DFT (r2SCAN) predicts that NbCoSi (Pnma, orthorhombic) has a crystallographic density Dx of 7.559 g/cm3, an average nearest-neighbor distance ⟨dNN⟩ of 2.388 angstrom, an a of 6.213 angstrom, a lattice parameter b of 3.637 angstrom, a lattice parameter c of 6.996 angstrom and a mean nearest-neighbour (NN) distance of silicon for a coordination number of 9 of 2.485 angstrom.
DFT (PBEsol) gives ordered Sr0.5Ca0.5Ir (Pmc21, orthorhombic) a V/N of 25.6 Å3/atom.
DFT (r2SCAN) predicts that VCoSiGe (P21/m, monoclinic) (2 + 2 superlattice) has a ΔEf of -0.22 eV atom⁻¹.
DFT (r2SCAN) gives Mn2FeGe3 (Cmmm) a DOS near EF (about ±0.4 eV) of 0.405 states/eV per atom, a spin polarisation of the electronic states near the Fermi level of -13.13 % and a largest on-site spin moment of 2.398 Bohr magnetons.
hybrid DFT (HSE06) predicts that HfBi2 (P4/nmm, tetragonal) has a V/N of 26.8 Å3/atom.
DFT-LDA gives NbNiPd (Pmmm, orthorhombic) (1 + 1 superlattice) a DOS near EF (about ±0.4 eV) of 0.685 states/eV per atom.
DFT (r2SCAN) predicts that NbGeO4 (Cmmm) (1 + 1 superlattice) has a DOS near EF (about ±0.4 eV) of 0.199 states/eV per atom.
hybrid DFT (HSE06) predicts that Ga2VPO8 (P-4, tetragonal) (2 + 2 superlattice) has a median optical excitation energy of 10.74 eV.
DFT (PBEsol) predicts that In3Ga3As2Sb4 (C222, orthorhombic) (1 + 1 superlattice) has a V/N of 23.3 Å3/atom.
WC predicts that PtIn2 (Fm-3m) has a V/N of 21.6 Å3/atom. In experiments on it, the volume is 21.37 Å³/atom (diffraction).
TASK gives zircon-type DyVO4 a net magnetic moment μ of 0.83 Bohr magnetons per atom.
hybrid DFT (HSE06) predicts that Mg2Zn2S2SeTe (Pm) (2 + 2 superlattice) has a V/N of 24.4 Å3/atom.
DFT (r2SCAN) gives FeReAu2Ga4 (P2/m, monoclinic) (2 + 2 superlattice) (remark: doubtful) a ΔEf of 0.01 eV atom⁻¹.
DFT (r2SCAN) predicts that ZrNi2SiGe (P4/mmm, tetragonal) (2 + 2 superlattice) has a DOS near EF (about ±0.4 eV) of 0.595 states/eV per atom.
DFT (PBEsol) gives SnGeSTe (R3m, rhombohedral) (remark: doubtful) a reciprocal of the direction-averaged inverse hole effective mass of 0.183 m0.
AM05 predicts that CoPdSi2 (Pmn21, orthorhombic) (2 + 2 superlattice) (remark: doubtful: it includes the strain energy of another functional's geometry) has a ΔEf of -0.64 eV atom⁻¹.